Formula  Space group  Functional  Result  lab value
TiP  P6_3/mmc  r2SCAN  plasma frequency 2.9 eV; ⟨v_F²⟩^(1/2) 0.35 ×10⁶ m/s; D(E_F) including both spins 0.39 per eV per atom; Eliashberg coupling constant λ 0.18; transport EPC parameter 0.22; energy below which phonons contribute 50% of the transport coupling constant λ_tr 28 meV  -
IrGe  Pnma  r2SCAN  plasma frequency 5.1 eV; ⟨v_F²⟩^(1/2) 0.55 ×10⁶ m/s; D(E_F) including both spins 0.52 per eV per atom; Eliashberg coupling constant λ 0.82; transport EPC parameter 0.82; energy below which phonons contribute 50% of the transport coupling constant λ_tr 8.5 meV  electron–phonon coupling constant = 0.78 (polycrystal, by McMillan's formula, McMillan formula from measured Tc and calorimetric Debye temperature)
HoNiGe3  Cmmm  r2SCAN  plasma frequency 4.2 eV; ⟨v_F²⟩^(1/2) 0.71 ×10⁶ m/s; D(E_F) including both spins 0.24 per eV per atom; Eliashberg coupling constant λ 0.46; transport EPC parameter 0.45; energy below which phonons contribute 50% of the transport coupling constant λ_tr 13 meV  -
In3Zr  I4/mmm  r2SCAN  plasma frequency 4.5 eV; ⟨v_F²⟩^(1/2) 0.73 ×10⁶ m/s; ħω_ln 13 meV; root-mean-square phonon energy ħω_2 weighted by electron–phonon coupling 15 meV; λ⟨(ħω)²⟩ 49 meV²; phonon energy at which the cumulative electron-phonon coupling λ(ω) reaches half its total 13 meV  -
NiAs-type SnPt  -  PBEsol + spin-orbit coupling  plasma frequency 7.0 eV; ⟨v_F²⟩^(1/2) 1.01 ×10⁶ m/s; ħω_ln 9.9 meV; root-mean-square phonon energy ħω_2 weighted by electron–phonon coupling 12 meV; λ⟨(ħω)²⟩ 54 meV²; phonon energy at which the cumulative electron-phonon coupling λ(ω) reaches half its total 8.6 meV  -
NiLaSi  I4_1md  r2SCAN  plasma frequency 2.7 eV; ⟨v_F²⟩^(1/2) 0.26 ×10⁶ m/s; D(E_F) including both spins 0.87 per eV per atom; Eliashberg coupling constant λ 0.77; transport EPC parameter 0.81; energy below which phonons contribute 50% of the transport coupling constant λ_tr 15 meV  electron–phonon coupling constant = 0.48 (polycrystal, by McMillan's formula, from Tc and the calorimetric Debye temperature)
In3MgSr  I-4m2  r2SCAN  plasma frequency along the a axis 4.8 eV; ħω_p,c 3.1 eV  -
RuMg7Y3  P6_3/mmc  r2SCAN  plasma frequency 3.0 eV; ⟨v_F²⟩^(1/2) 0.42 ×10⁶ m/s; ħω_ln 15 meV; root-mean-square phonon energy ħω_2 weighted by electron–phonon coupling 18 meV; λ⟨(ħω)²⟩ 90 meV²; phonon energy at which the cumulative electron-phonon coupling λ(ω) reaches half its total 16 meV  -